{"compound": "orthorhombic Sr2Ga2O5", "space_group": "#61", "method": "r2SCAN", "bulk modulus K [GPa]": 80}
{"compound": "tetragonal Y7BiV8O32", "space_group": "#82", "method": "r2SCANh", "mean atomic volume [A^3/atom]": 11.8}
{"compound": "cubic BaZrO3", "space_group": "#221", "method": "HSE06", "calculated smallest direct gap [eV]": 4.98, "calculated band gap including spin-orbit coupling [eV]": 4.69, "density [g/cm3]": 6.23, "energy relative to competing phases [meV atom⁻¹]": -48, "expt.": "smallest direct gap = 4.86 eV (cubic perovskite, UV-visible transmittance), band gap = 5.0 eV (perovskite, powder, optical spectroscopy), density = 6.26 g/cm³ (cubic, theoretical (X-ray) density)"}
{"compound": "monoclinic YMn8Fe4", "space_group": "#8", "system": "(20-1) slab", "method": "r2SCAN", "surface energy γ [J m-2]": 1.81}
{"compound": "tetragonal Hg3BeTe4", "space_group": "#121", "method": "r2SCAN with spin-orbit coupling", "signed inversion gap at the r2SCAN level (positive if normal, negative if inverted) [eV]": 0.29}
{"compound": "perovskite-type LaRh3B", "method": "r2SCAN", "bulk modulus K [GPa]": 175}
{"compound": "tetragonal AgCu2SbSe4", "space_group": "#82", "system": "(102) slab", "method": "r2SCAN+rVV10", "surface energy γ [J m-2]": 0.41}
{"compound": "ErBiCl6", "space_group": "C2", "method": "r2SCAN+rVV10", "mean atomic volume [A^3/atom]": 30.0}
{"compound": "Ag2BiCuSe4", "space_group": "I-42m", "system": "(001) surface", "method": "r2SCAN+rVV10", "vacuum work function [eV]": 5.58}
{"compound": "orthorhombic Y3O4Br", "space_group": "#63", "method": "HSE06", "calculated VBM–CBM gap [eV]": 5.78}
{"compound": "tetragonal SiAs4Se8", "space_group": "#81", "system": "(001) slab", "method": "r2SCAN", "remark": "on (001), next to As and Se", "energy barrier for dissociating gaseous H2 on the surface (r²SCAN) [eV]": 1.361, "E_TS for H2 dissociation in r2SCAN [eV]": 1.36, "E_FS(H2 dissociation, adjacent fragments, r²SCAN) [eV]": 0.83}
{"compound": "monoclinic ZnAuB4C16N16", "space_group": "#12", "method": "HSE06", "calculated smallest direct gap [eV]": 2.94}